Simulation summary

Within DD-RSH-CAM, ordered In$_{0.5}$Al$_{0.5}$As [P3m1, trigonal] ((11$\bar{2}$0) in-plane biaxial strain of -1%) is found to have a calculated direct band gap of 1.366 eV.
Within r²SCAN, ZnS [P63mc] is found to have a calculated direct band gap of 2.730 eV. In the lab, ZnS (β, F-43m) shows a band gap of 3.54 eV (300 K).
Bi$_{4}$ZnMgSe$_{8}$ [R3m, rhombohedral] was studied in HSE06, where its calculated direct band gap equals 1.674 eV.
Within HSE06@PBE, rosiaite (PbSb$_{2}$O$_{6}$) (under 2.5 GPa) is found to have a calculated direct band gap of 3.591 eV.
NiPS$_{3}$ [C2/m, monoclinic] (uniaxial [100] strain of +3%, laterally clamped) was studied in HSEsol, where its calculated direct band gap equals 2.818 eV and its largest on-site spin moment equals 1.490 μ_B. As measured, unstrained NiPS3 (monoclinic layered honeycomb, C2/m) has an ordered moment of 1.05 μB (for Ni, quoted from earlier experiment). As measured, unstrained NiPS3 (monoclinic, C2/m) has an optical gap of 1.6 eV.
H$_{4}$SnNCl$_{3}$ [R3, rhombohedral] was studied in r2SCAN+rVV10, where its calculated direct band gap equals 2.484 eV.
Within PBEsol, ZnHgSi2P4 [I-4] is found to have a calculated direct band gap of 1.512 eV.
Within revTPSS, IrC6N6H3 [P-31m] is found to have a calculated direct band gap of 5.731 eV.